orthorhombic LuAlB4 (Cmmm) / r²SCAN / maximum phonon frequency ω_max at the Gamma point (no NAC) 965 cm⁻¹ / minimum optical vibrational frequency 115 cm⁻¹ / rms vibrational wavenumber 546 cm⁻¹
trigonal Cs2PtC2 (P-3m1) / r2SCAN+rVV10 / maximum phonon frequency ω_max at the Gamma point (no NAC) 1850 cm⁻¹ / strongest IR peak wavenumber 555 cm⁻¹ / fraction of the total IR intensity in the strongest line 36 % / maximum IR mode intensity 146 km/mol per formula unit / volume-normalized sum of all IR mode intensities 2.84 km/mol per Å³; vs experiment: highest zone-centre phonon = 1835 cm⁻¹ (powder, Raman)
rhombohedral NbIO6 (R-3) / r²SCAN / maximum phonon frequency ω_max at the Gamma point (no NAC) 909 cm⁻¹ / strongest Raman mode frequency 266 cm⁻¹ / Raman efficiency of the most intense line above 50 cm⁻¹ 1638.3 10⁻⁹ per cm and steradian / total Raman scattering efficiency above 50 cm⁻¹ (excluding LO modes) 3007.5 10⁻⁹ per cm and steradian / area fraction of the most intense Raman band among all bands above 50 cm⁻¹ (excluding longitudinal modes) 54 %
trigonal RaGaGeH (P3m1) / r²SCAN / maximum phonon frequency ω_max at the Gamma point (no NAC) 1235 cm⁻¹ / fraction of the total IR intensity in the strongest line 49 % / maximum IR mode intensity 4355 km/mol per formula unit / volume-normalized sum of all IR mode intensities 97.97 km/mol per Å³